Formula	Symmetry	System	Theory	Remark	Result	experiment
Co5Mn	P4/mmm, no. 123	(101)-oriented surface, 9.5 Å film	r2SCAN meta-GGA	-	electronic DOS in a window of about ±0.2 eV centered on the Fermi energy 0.813 states/eV per atom; spin polarization near the Fermi level -56.93 %; maximum local spin moment 3.396 Bohr magnetons	-
AuMgCa2	P4/mmm, no. 123	neutral vacancy on the calcium sublattice (V_Ca), 32-atom cell, from the pure elements	HSE06 hybrid DFT	doubtful: it includes the strain energy of another functional's geometry	defect formation enthalpy ΔH_f 1.21 eV	-
Cu7Ni5	P3m1, no. 156	-	GGA-PBEsol	-	electronic DOS in a window of about ±0.4 eV centered on the Fermi energy 0.924 states/eV per atom; spin polarization near the Fermi level -35.62 %; maximum local spin moment 0.487 Bohr magnetons	-
Ti4MoNi	P4/mmm	neutral Mo vacancy, 24-atom cell, from the pure elements	r2SCAN meta-GGA	-	defect formation enthalpy ΔH_f 1.37 eV	-
Mg3ZnO4	Imm2	(100) surface, 8.7 Å film	HSE06 hybrid DFT	-	ionisation energy 6.08 eV	-
SnSSe	R3m, no. 160	-	HSE06 hybrid DFT	-	theoretical largest E_g near the Fermi energy 1.354 eV; theoretical HOMO-LUMO energy gap ΔE_HL 1.354 eV	SnSSe (alloy, P-3m1): band gap 1.59 eV (nanostructure, diffuse reflectance)
WIrCo2	Cmcm	(001) surface, 8.3 Å film	MACE-MPA-0 (machine-learned potential)	-	surface energy 2.57 J/m²	-
Ga2Cd3GeO8	Cm, no. 8	neutral vacancy on the oxygen sublattice (V_O) (site 7 of 8), 28-atom cell, from the pure elements	r2SCAN meta-GGA	-	defect formation enthalpy ΔH_f 4.74 eV	-